Simulation summary

TiSnSe4 (titanium tin selenide) (P3m1, No. 156), [0001] axis strained uniaxially by +2.25% | PET-MAD-S 1.6+D3(BJ) (machine-learned potential) (remark: without LO-TO splitting) | ω_max(Γ): 299 cm-1
Al2PAs (R3m), +2.4% biaxial strain in the (0001) plane | GFN1-xTB (tight binding) (remark: without LO-TO splitting) | ω_max(Γ): 386 cm-1
NbN (Fm-3m), at 4.5 GPa | PBEsol (remark: without LO-TO splitting) | ω_max(Γ): 425 cm-1
Ge2Ga2S5 (P-3m1) | LDA (remark: without LO-TO splitting) | ω_max(Γ): 325 cm-1
Ge2Bi2SeTe4 (Cm, No. 8) | MACE-MPA-0 (machine-learned potential) (remark: without LO-TO splitting) | ω_max(Γ): 175 cm-1
Sr2HfPbO6 (strontium hafnium lead oxide) (I4/m, No. 87) | SevenNet-l3i5 (machine-learned potential) (remark: without LO-TO splitting) | ω_max(Γ): 729 cm-1
Pt3NiGe2Si2 (Pm, No. 6) | SevenNet-0 (machine-learned potential) (remark: without LO-TO splitting) | ω_max(Γ): 361 cm-1
CuAu-I ordered GaInAs2 (P-4m2), +0.5% biaxial strain in the (001) plane | LDA (remark: without LO-TO splitting) | ω_max(Γ): 242 cm-1
BaSrTi2O6 (Fm-3m), -3% uniaxial strain along [111] | rigid-ion Morse (force field) (remark: without LO-TO splitting) | ω_max(Γ): 837 cm-1
ZrO2 (P42/nmc) | PBE (remark: without LO-TO splitting) | ω_max(Γ): 620 cm-1 [lab value: highest zone-centre phonon 648 cm⁻¹ (tetragonal, powder, Raman spectroscopy)]
GaAl3N4 (gallium aluminum nitride) (P-43m, No. 215), applied [001]–[110] shear of +3.6% | CHGNet 0.3.0 (machine-learned potential) (remark: without LO-TO splitting) | ω_max(Γ): 651 cm-1
InPS4 (I-4, No. 82), ε_biax = +0.75% in the (100) plane | r2SCAN (remark: without LO-TO splitting) | ω_max(Γ): 546 cm-1